Task: estimate the PET-OMAD-S (machine-learned potential) result for monoclinic AlGaP₂ (space group Cm).
Answer: energy of formation -0.5 eV/atom

Q: What does rev-vdW-DF2 give for the I_{Se} defect (next to 1 Mo and 2 W) in orthorhombic Mo₂WTaSe₈ (space group Pmm2) (on 1 of 16 sublattice sites) (remark: doubtful: the average over energy may be far from the value at the Fermi level itself, and can even change the other way)?
A: The density of states within about 0.4 eV of the Fermi level is 0.324 states/eV per atom.

Q: What does SevenNet-0+D3(BJ) (machine-learned potential) give for tetragonal Sc₂AsPO₈ (space group I4̄m2)?
A: The energy of formation is -2.7 eV/atom.

Q: What does rVV10 give for the C_{N} defect in orthorhombic silver nitrite (space group Imm2) (on 1 of 8 sublattice sites)?
A: The substitution energy is -1.3 eV.

Q: What does DFT-LDA give for Y2ScInN4 (space group R-3m)?
A: The bulk modulus is 194 GPa.

Q: What does r2SCAN meta-GGA give for orthorhombic In₄Cu (space group Ccce)?
A: The density of states within about 0.2 eV of the Fermi level is 0.337 states/eV per atom.

Q: What does GGA-PBEsol give for trigonal NiCo₂Si₆ (space group P3̄m1)?
A: The density of states within about 0.2 eV of the Fermi level is 0.218 states/eV per atom.

Task: estimate the GGA-PBEsol result for orthorhombic Rh₃Te₂ (space group Cmcm) (remark: doubtful).
Answer: lattice constant a 3.696 Å
As measured, it has a = 3.697, b = 12.446, c = 7.694 Å (diffraction, on the paper's own axes).

Task: estimate the MEAM (force field) result for tetragonal SiC₃ (space group P4̄m2).
Answer: shear modulus (Hill average) 224.4 GPa, Young's modulus (Hill average) 474.8 GPa, Poisson's ratio (Hill average) 0.058, longitudinal speed of sound in a polycrystal 11.19 km/s, transverse speed of sound in a polycrystal 7.665 km/s and elastic Debye temperature 1301 K

Q: What does r2SCAN meta-GGA give for the (0001) surface plane of trigonal Zr₂HfS₆ (space group P3̄m1) (d_slab = 8.7 Å)?
A: The calculated band gap is 1.0 eV.

Q: What does GGA-PBE give for monoclinic AlScGaInO₆ (space group Cm)?
A: The energy of formation is -2.4 eV/atom.

Q: What does PBE+D3(BJ) give for beta-triniobium octabromide (remark: doubtful: the gap is so narrow that the bands may be crossed or inverted)?
A: The calculated band gap is 0.1 eV.
In experiments on it, the optical gap is 0.37 eV (layer-dimerized low-temperature phase, single crystal, FTIR transmission spectroscopy).

Task: estimate the optB88-vdW result for vanadium replacing W in hexagonal tungsten disulphide (+4.5% biaxial strain in the (0001) plane, 1/8 doping) (remark: doubtful: it includes the strain energy of another functional's geometry).
Answer: substitution energy -0.3 eV

Task: estimate the GGA-PBE result for the (110) surface of AgCoAl (space group I4mm) (6.1 Å film).
Answer: work function 4.4 eV

Task: estimate the GGA-PBEsol result for the V_{O}[0] defect (5-fold site) in tetragonal Cu₃LaBa₂O₆ (space group P4/mmm) (24 atoms per supercell).
Answer: mean outward shift of the defect site's first shell of neighbours -0.160 Å and largest shift of a host atom 0.160 Å

Task: estimate the MACE-MPA-0 (machine-learned potential) result for Cs4TeSe5 (space group Cm).
Answer: shear modulus (Hill average) 5.57 GPa, Young's modulus (Hill average) 14.41 GPa, highest zone-centre vibration of the computed cell 236.7 cm⁻¹, energy of mixing from Cs2Te3 and Cs2Se3 in the Cc structure -14.94 meV/atom, Poisson's ratio (Hill average) 0.293 and longitudinal speed of sound in a polycrystal 2.135 km/s

Q: What does GGA-PBE give for the (001) surface of MoP4 (space group C2/c) (8.2 Å film)?
A: The work function is 4.8 eV.

Task: estimate the GGA-PBEsol result for the Au_{Mg} defect in tetragonal Lu₂MgS₄ (space group I4₁/amd) (on 1 of 4 sublattice sites).
Answer: lattice constant a 7.635 Å, mean distance from the doped site to its 4 nearest neighbours 2.461 Å and change in volume per atom -0.406 %

Task: estimate the DFT-LDA result for the (110) surface plane of α-cesium chloride (space group Pm3̄m) (d_slab = 8.6 Å) (remark: doubtful: it includes the strain energy of another functional's geometry).
Answer: surface energy 0.3 J/m2

Task: estimate the MACE-MPA-0 (machine-learned potential) result for the Liᵢ[0] defect in β-silicon nitride (space group P6₃/m) (in the silicon-rich limit, using a cell of 28 atoms).
Answer: defect formation energy -0.9 eV

Task: estimate the GGA-PBEsol result for trigonal ZrSi₃C₄ (space group P3m1).
Answer: volume 12 Å³/atom

Task: estimate the GGA-PBEsol result for the (110) surface plane of tetragonal W₃NbTa (space group I4mm) (d_slab = 6.8 Å).
Answer: work function 4.8 eV

Task: estimate the GGA-PBEsol result for the (001) surface plane of orthorhombic manganese arsenide (space group Pnma) (d_slab = 6.0 Å).
Answer: mean distance to the nearest neighbour 2.375 Å, distance between the film's outermost nuclei 5.306 Å and shortest distance between two atoms 2.333 Å

Q: What does GGA-PBE give for Sn2SeS3 (space group R-3m)?
A: The elastic Debye temperature is 255.1 K.